r2SCAN meta-GGA gives Ba4O3 (space group R-3m, No. 166) (at a pressure of 4 GPa) a lattice constant a of 3.847 Å, a lattice constant c of 39.62 Å, a density of 5.859 g/cm³, a mean distance to the nearest neighbour of 2.637 Å, a shortest distance from Ba to its first shell of neighbours of 2.588 Å and a longest distance from Ba to its first shell of neighbours of 2.817 Å.

When C22H18Cl2N2Pd (P-1) is measured, a = 6.586, b = 7.314, c = 10.724 Å (single crystal, 200 K, single-crystal X-ray diffraction, on the paper's own axes). r2SCAN+D3(BJ) predicts that C22H18Cl2N2Pd (space group P-1) (at 4 GPa) has a lattice constant a of 6.161 Å, a lattice constant b of 6.440 Å, a lattice constant c of 10.18 Å, a density of 2.117 g/cm³, a mean distance to the nearest neighbour of 1.193 Å and a shortest distance from Pd to its first shell of neighbours of 2.004 Å.